Calculated properties

Q: What does MACE-MPA-0 (machine-learned potential) give for Na2Sn5Bi (I4/mmm)?
A: The bulk modulus B$_0$ is 39 GPa.

Task: estimate the DFT (PBE) result for NiPtCo$_2$O$_4$ (P2/m, no. 10).
Answer: average DOS within approximately ±0.4 eV of the Fermi level 0.453 states/eV per atom and spin polarization P close to the Fermi level -2.69 %

Task: estimate the DFT (PBE) result for TaNbP$_2$O$_{10}$ (P4mm, no. 99).
Answer: mixing energy relative to NbPO$_5$ and TaPO$_5$ in the P4/nmm structure 1.062 meV per atom

Task: estimate the r2SCAN meta-GGA result for ZrOs (Pm$\bar{3}$m, no. 221).
Answer: heat of formation -0.64 eV per atom

Q: What does PBEsol+SOC give for ordered Cd$_{0.5}$Zn$_{0.5}$O (P4/mmm, no. 123)?
A: The calculated bandgap is 0.00 eV.

Task: estimate the rev-vdW-DF2 result for WMoSSe3 (P3m1).
Answer: unit-cell parameter a 3.268 Å and unit-cell parameter c 12.87 Å

Q: What does PET-OMat-S (machine-learned potential) give for a (100) slab of HfCoNiSi$_2$ (I$\bar{4}$m2, no. 119) (7.4-Å-thick slab)?
A: The surface formation energy is 2.18 J/m2.

Q: What does PBE+D3(BJ) give for TiSSe (P6$_3$mc, no. 186)?
A: The average DOS within approximately ±0.2 eV of the Fermi level is 0.267 states/eV per atom.

Task: estimate the HSE06@PBE result for MgGeO3 (R32).
Answer: calculated largest eigenvalue gap in the neighborhood of the Fermi level 4.776 eV and calculated energy gap between occupied and unoccupied states 4.776 eV
In experiments on MgGeO3 (Pbca), the optical gap is 5.68 eV (polycrystal, 295 K, diffuse reflectance).

Task: estimate the DFT (PBE) result for a neutral Pt vacancy ($\mathrm{V_{Pt}}$) in Na$_2$PtC$_2$ (P$\bar{3}$m1, no. 164) (30-atom simulation cell, with respect to the elemental phases).
Answer: defect formation enthalpy ΔH$_f$ 1.86 eV

Q: What does DFT (PBEsol) give for Li$_2$ScInO$_4$ (I$\bar{4}$m2, no. 119)?
A: The static dielectric constant is 25.2.

Q: What does HSE06 hybrid DFT give for ScBr$_2$Cl (Pm, no. 6)?
A: The calculated bandgap is 3.57 eV.

Q: What does DFT-LDA give for a (101) slab of Zr$_2$Si (I4/mcm, no. 140) (10.3-Å-thick slab)?
A: The average DOS within approximately ±0.2 eV of the Fermi level is 0.807 states/eV per atom.

Task: estimate the SevenNet-l3i5 (machine-learned potential) result for the (010) surface of Mg2SnS3 (Immm) (13.7 Å film).
Answer: surface formation energy 0.15 J/m2

Q: What does r2SCAN meta-GGA give for a (100) slab of ZrTi$_2$N$_3$ (C2/m, no. 12) (6.5-Å-thick slab)?
A: The surface formation energy is 1.28 J/m2.

Task: estimate the r2SCAN meta-GGA result for a neutral Ti vacancy ($\mathrm{V_{Ti}}$) (site 1 of 2) in Ba$_2$SrTi$_3$O$_9$ (Pm, no. 6) (30-atom supercell).
Answer: average nearest-neighbor outward relaxation at the defect site 0.175 Å and largest atomic shift in the host crystal 0.417 Å

Task: estimate the rev-vdW-DF2 result for a nanosheet of BeCl$_2$ (P$\bar{3}$m1, no. 164) (3-layer).
Answer: CBM depth below vacuum 1.93 eV

Task: estimate the DFT (PBE) result for a (010) slab of ordered Ga$_{0.25}$Al$_{0.75}$ (C2/m, no. 12) (14.6-Å-thick slab).
Answer: average DOS within approximately ±0.2 eV of the Fermi level 0.401 states/eV per atom

Task: estimate the DFT (PBE) result for a (010) slab of monoclinic HfO$_2$ (P2$_1$/c, no. 14) (5.2-Å-thick slab).
Answer: CBM depth below vacuum 1.38 eV
When HfO2 (phase not stated) is measured, the electron affinity is 2.7 eV.

Q: What does r²SCAN+rVV10 give for a neutral Te vacancy (site 3 of 3) in Mo2SeTe3 (P3m1) (24-atom cell, from the pure elements)?
A: The defect formation enthalpy ΔH$_f$ is 2.97 eV.

Task: estimate the r2SCAN meta-GGA result for a (11$\bar{2}$0) slab of hexagonal FeTe (8.0-Å-thick slab).
Answer: net magnetization 1.21 Bohr magnetons per atom

Q: What does DFT-LDA give for TiNbRu$_2$ (Fm$\bar{3}$m, no. 225)?
A: The average DOS within approximately ±0.2 eV of the Fermi level is 1.083 states/eV per atom and the average band velocity magnitude at E$_F$ is 3.025 10⁵ m/s.

Task: estimate the DFT (PBEsol) result for TiNbCN (C2/m, no. 12).
Answer: mean atomic volume 10.2 Å³ per atom

Q: What does HSE03 give for C substituting for N (next to 4 In, 1 Sc and 1 Y) in Y2ScInN4 (P4mm) (1 in 16) (remark: doubtful)?
A: The net spin magnetization integrated over the cell is 0.250 μ_B and the maximum atom-resolved spin moment is 0.099 μ_B.

Task: estimate the DFT (PBE) result for SnGeSi$_2$O$_8$ (C2, no. 5).
Answer: heat of formation -2.12 eV per atom

Task: estimate the DFT (PBEsol) result for PdNi (P-6m2).
Answer: average DOS within approximately ±0.4 eV of the Fermi level 1.614 states/eV per atom, spin polarization P close to the Fermi level -64.92 % and maximum atom-resolved spin moment 0.805 μ_B

Q: What does WC give for the (001) surface of ε-FeSi (P213) (11.1 Å film)?
A: The maximum atom-resolved spin moment is 1.962 μ_B.

Q: What does DFT (PBE) give for CdSnGe$_2$O$_7$ (C2, no. 5)?
A: The mean bond length at the Ge site for 4-fold coordination is 1.774 Å.

Q: What does DFT (PBEsol) give for Pd2AsP3 (P1)?
A: The heat of formation is -0.39 eV per atom.

Task: estimate the r²SCAN+rVV10 result for modderite (CoAs).
Answer: calculated bandgap 0.00 eV
In experiments on it, the band gap is 0 eV (a metal, no gap).

Task: estimate the DFT (PBEsol) result for a neutral Si vacancy in 3C-SiC (F-43m) (54-atom cell).
Answer: calculated largest eigenvalue gap in the neighborhood of the Fermi level 0.447 eV and calculated energy gap between occupied and unoccupied states 0.000 eV
Experimentally, undoped SiC (β (cubic, 3C), F-43m) has a band gap of 2.3 eV.

Task: estimate the PBE+D3(BJ) result for a nanosheet of InS (C2/m, no. 12) (2-layer).
Answer: cleaving energy 0.56 J/m2